DFT results

Lu₃SbS₆(010) surface in C2/c by r2SCAN+rVV10 => surface energy σ 0.28 J m-2
ZrCu₅Al₇H in Cm by r²SCAN => D_calc 5.34 g cm⁻³, cohesive energy (E_coh) 4.04 eV atom⁻¹, density of states at the Fermi energy 0.262 per eV per atom
LiBe₂AlSe₄ in Pc by r²SCAN => volume 19.8 Å³/atom
Cs₂CaSnCl₆ in Fm3̄m by r2SCAN+rVV10 => total magnetic moment per atom 0.00 μB per atom
LiMg₂TcH₆ in R3̄ by r²SCAN => E_f -0.35 eV atom⁻¹
CePd₂Ga₃ in P6/mmm by r²SCAN => volume 17.9 Å³/atom; vs measured: volume 17.88 Å³/atom (diffraction)
YCoSi in Pnma by r2SCAN+rVV10 => volume 16.6 Å³/atom
InSiS₃(001) surface in C2/m by r2SCAN+rVV10 => ionisation energy I at the semilocal level 6.34 eV, electron affinity Eea calculated with a semilocal XC functional 4.40 eV
Sm₂PtGe₃ in Pmm2 by r²SCAN => E_f -0.98 eV atom⁻¹
orthorhombic CsPbCl3 in Pnma by r2SCAN+rVV10 => E_f -1.83 eV atom⁻¹
alpha-BaAl₂Ge₂(101) surface by r²SCAN => surface energy σ 0.80 J m-2
LaRh₃B₂(001) surface in C2/m by r²SCAN => work function Φ 2.05 eV
ThN₂H₂(101̄) surface in P2₁/m by r2SCAN+rVV10 => surface energy σ 0.54 J m-2
ScAlO3 perovskite in Pnma by HSE => theoretical smallest valence-to-conduction band separation at the same k-point 6.74 eV
ZrO2: monoclinic ZrO2 with 1 C added and 3 O removed, in charge state −1, structure 8b4f9e by r²SCAN => energy difference ΔE with respect to the starting configuration -0.37 eV
Ba₅Al₉H in P1, spin-paired calculation by r²SCAN => volume 26.1 Å³/atom
ReP2 in C2/m by r²SCAN => E_f -0.25 eV atom⁻¹
1.5-micron-thick Ga₃InP₄ with 1E15/cm³ doping by VASP (PBE) => electrical breakdown voltage 64.1 V, decimal logarithm of the current density due to tunnelling at breakdown -14.4 A/cm², impact ionisation threshold for electrons 2.64 eV
(Me2N)2SiH2 (T = 200 °C) by B3LYP-D3(BJ) => E_saddle (oxide) 0.18 eV, reaction energy (oxide surface) -0.69 eV
niobium-doped WSe₂ with a dopant concentration of 10^20.6 cm⁻³, grown at 1100 °C with anion share 0.6 and a hydrogen partial pressure of 10^0 bar by VASP (PBEsol with hybrid band edges) => decimal logarithm of the hole number density per cubic centimetre 20.57, acceptor ionization energy EA 0.139 eV, log₁₀(solubility/cm⁻³) 20.93, chemical potential excess over saturation -0.187 eV
PbZrO₃ in Ima2 by r²SCAN => D_calc 8.02 g cm⁻³, ΔE vs. competing phases 34 meV per atom, cohesive energy (E_coh) 6.12 eV atom⁻¹; vs measured: PbZrO3 (Pbam): density 8.3 g/cm³
Zr₆Au₂O in P2₁/c by r²SCAN => total magnetic moment per atom 0.00 μB per atom
SiH3OH···SH(SiH3) by B3LYP-D3(BJ) => increase in donor bond length Δr 0.848 pm
BaHo₂PdO₅(101) surface in P4/mbm by r²SCAN => surface energy σ 1.37 J m-2